DFT results

## niobium chromium telluride (NbCrTe5) in P2_1/m, (010) facet, 9.3 Å film
HISS results
net moment: 0.49 μB/atom

## Co6AlGe in P4/mmm
DFT (r2SCAN) results
density of states within about 0.4 eV of the Fermi level: 0.589 states/eV per atom
spin polarisation near the Fermi level: -45.82 %
largest spin moment on one atom: 1.977 μB

## intermetallic Pd5AuCu2 in I4/mmm, Pt_Cu center, 1 in 8
DFT (r2SCAN) results
lattice constant a: 5.456 Å
lattice constant c: 7.832 Å
mean distance from the doped site to its 12 nearest neighbours: 2.768 Å
change in volume per atom: 0.753 %

## Sr2In3Bi2 in C2/m, (100) surface, 5.6 Å film
DFT (PBEsol) results
work function: 3.42 eV

## calcium palladium sulfide (CaPd3S4) in Pm-3n, P_S center, 1 in 16
DFT (r2SCAN) results
calculated gap between filled and empty levels: 0.000 eV

## intermetallic ScRuIn (10-10) surface in P-62m, 10.9 Å film
DFT (LDA) results
density of states within about 0.2 eV of the Fermi level: 0.704 states/eV per atom

## pentatungsten trisilicide (W5Si3) in C2/c, Cd_W center (6-fold site), 1 in 20
DFT (r2SCAN) results
substitution energy: 3.10 eV

## In4Se3S, Sb substituting for Se (site 3 of 3) in a sheet, 1 in 12
r2SCAN+D3(BJ) results
net spin moment of the cell: 1 μB
largest spin moment on one atom: 0.284 μB

## lithium lanthanum arsenide (Li3LaAs2) in P-3m1, (10-10) facet, 18.7 Å film
AM05 results
calculated smallest direct gap: 0.391 eV

## tantalum nickel arsenide (TaNi7As2) in I4/mmm
DFT (r2SCAN) results
lattice constant a: 3.668 Å
lattice constant c: 19.02 Å
density: 9.625 g/cm³
mean distance to the nearest neighbour: 2.399 Å
shortest distance between two atoms: 2.332 Å

## intermetallic V7Fe6 (10-11) surface in R-3m, 11.9 Å film
DFT (PBEsol) results
remark: doubtful
mean distance to the nearest neighbour: 2.329 Å
distance between the film's outermost nuclei: 11.32 Å
shortest distance between two atoms: 2.265 Å

## Pd2AsTe (010) surface in P2_1/c, 9.7 Å film
DFT (r2SCAN) results
surface energy: 0.72 J/m2

## L12 Fe3Pt in Pm-3m, Mg_Pt center, 1 in 8
GAM results
density of states within about 0.4 eV of the Fermi level: 0.978 states/eV per atom
spin polarisation near the Fermi level: -75.56 %
net spin moment of the cell: 72.79 μB
largest spin moment on one atom: 2.962 μB

## magnesium copper arsenide (MgCuAs) in P3m1
r2SCAN+D3(BJ)-ATM results
volume: 17.4 Å³/atom
measured: MgCuAs (P4/nmm): volume 16.31 Å³/atom (diffraction)

## Al2Ti2GeO9 in C2/m, S substituting for O (site 3 of 7), 1 in 18
DFT (r2SCAN) results
lattice constant a: 15.00 Å
lattice constant b: 5.640 Å
lattice constant c: 7.697 Å
mean distance from the doped site to its 2 nearest neighbours: 2.244 Å
change in volume per atom: 7.754 %

## Ba3WO6 in C2/m, (010) surface, 12.1 Å film
MS-PBEl results
calculated band gap: 3.01 eV